formula & symmetry & system & lab value & method & remark & result \\
\hline
orthorhombic Rb$_4$Cd$_2$PbSn & Amm2, No. 38 & - & - & MACE-MPA-0 (machine-learned potential) & - & ΔE$_f$ -0.16 eV/atom \\
La2NiGeO6 & C2/m & In substituting for Ge, 1 in 4 & - & r2SCAN & not the ground state & a 9.620 Å; unit cell dimension b 5.486 Å; unit-cell edge length c 5.581 Å; average distance from the dopant site to its 6 nearest neighbors 2.095 Å; atomic volume change ΔΩ/Ω$_0$ 2.247 % \\
tetragonal Mg$_3$Sc$_4$Ru & P4/mmm, No. 123 & - & - & PBEsol & - & bulk modulus B 61 GPa \\
MgCo5Ga4 & P4/mmm & (110) surface, 6.1 Å film & - & HSE06 & doubtful & workfunction 4.21 eV \\
rhombohedral Rb$_3$K$_2$AuBi$_2$ & R$\bar{3}$m, No. 166 & V$_{Au}$ (q = 0) center, 32-site supercell & - & TM & - & net μ$_{spin}$ per cell 0.998 μB; maximum local spin moment 0.170 μB \\
orthorhombic Ca$_3$Mg$_2$In$_3$ & Immm, No. 71 & (010) face, film 4.9 angstroms in thickness & - & HSE12s & - & theoretical bandgap energy 0.00 eV \\
tetragonal V$_4$Ru$_4$Ni$_5$ & I4/m, No. 87 & (100) face, film 4.6 angstroms in thickness & - & HSE06 & - & workfunction 4.23 eV \\
trigonal ordered Mg$_{0.25}$Zn$_{0.75}$S$_{0.5}$Se$_{0.5}$ & P3m1, No. 156 & Ag$_{Zn}$ center (site 4 of 6), 1 in every 18 substituted & - & r2SCAN & doubtful: the moment doesn't fit the electron count, so bands are partly filled on this k-mesh & net μ$_{spin}$ per cell 0.509 μB; maximum local spin moment 0.075 μB \\
PdSnSe4 & - & neutral Sn vacancy in a sheet, 36-atom cell & - & r2SCAN & - & geometric thickness (center to center of the outermost atoms) 3.229 Å; average displacement of first-nearest-neighbor atoms away from the defect site -0.428 Å; maximum change in position of a host atom 1.312 Å \\
tetragonal SrPt$_4$Ga$_2$ & P4$_2$/mnm, No. 136 & V$_{Sr}$ (q = 0) center, 28-atom simulation cell, with respect to the elemental phases & - & PBEsol & - & E$_f$ 3.11 eV \\
tetragonal SrSnS$_2$F & P4/nmm, No. 129 & (100) face, film 7.8 angstroms in thickness & - & r2SCAN & - & mean distance to the closest neighbouring atom 2.445 Å; slab thickness d between the centres of the outermost atoms 6.356 Å; minimum atomic pair distance r$_{min}$ 2.339 Å \\
Hf4ZrCN4 & I4mm & As substituting for N (site 1 of 4), 1 in 20 & - & optB88-vdW & - & DOS within ~0.4 eV of E$_F$ 0.272 states/eV per atom \\
trigonal FeCo$_3$Ga$_2$ & P$\bar{3}$m1, No. 164 & Mn$_{Fe}$ center, with 16.7% manganese & - & PBEsol+DMFT & - & largest long-lived d-shell local moment in the paramagnetic state 3.411 μB; max. d-shell μ$_{inst}$ 3.600 μB \\
monoclinic ordered Cd$_{0.25}$Hg$_{0.75}$O & Pm, No. 6 & - & - & r2SCAN+D3(BJ) & - & ΔE$_f$ -0.59 eV/atom \\
tetragonal HfAuAg & P4/nmm, No. 129 & (100) face, film 6.9 angstroms in thickness & - & r2SCAN & - & theoretical bandgap energy 0.00 eV \\
monoclinic ordered PdSe$_{0.5}$S$_{1.5}$ & Pc, No. 7 & - & - & rVV10 & - & theoretical ε(lowest unoccupied) − ε(highest occupied) 0.000 eV \\
tetragonal SrFe$_2$P$_2$ & I4/mmm, No. 139 & (101) face, film 3.6 angstroms in thickness & - & HSE06 & doubtful & workfunction 4.39 eV \\
MgCd4HgS6 & Cm & neutral S vacancy (site 4 of 6), 36-atom cell & - & r2SCAN & - & theoretical widest DOS gap near the Fermi level E$_F$ 2.043 eV; theoretical ε(lowest unoccupied) − ε(highest occupied) 2.043 eV \\
monoclinic Zr$_7$TaHg$_8$ & C2/m, No. 12 & distant dopant pair & - & PBEsol & - & DOS within ~0.4 eV of E$_F$ 0.872 states/eV per atom \\
NbFeIrAl & F-43m & - & - & r2SCAN+rVV10 & - & DOS within ~0.2 eV of E$_F$ 0.366 states/eV per atom; mean carrier speed at the Fermi energy 3.368 10⁵ m/s; spin polarisation in the vicinity of the Fermi level 80.39 %; maximum local spin moment 1.394 μB \\
hexagonal Hf$_6$PtAl$_2$ & P$\bar{6}$2m, No. 189 & Zn$_{Al}$ center, 1 in every 6 substituted & - & PET-OMat-S (machine-learned potential) & - & substitution energy 0.61 eV \\
huanzalaite (MgWO$_4$) & - & Ni$_{Mg}$ center, 1 in every 8 substituted & - & vdW-DF2 & - & net μ$_{spin}$ per cell 2 μB; maximum local spin moment 1.567 μB \\
La6OsI10 & P-1 & neutral Os-on-I antisite (site 4 of 5), 34-atom cell, from the pure elements & - & HSE06 & - & E$_f$ 5.45 eV \\
clinopyroxene MgGeO3 & C2/c & - & a = 9.604, b = 8.937, c = 5.16 Å (298 K, X-ray powder diffraction, on the paper's own axes) & HSE06 & - & a 9.624 Å; unit cell dimension b 8.958 Å; unit-cell edge length c 5.167 Å; β angle of the conventional unit cell 101.1 deg \\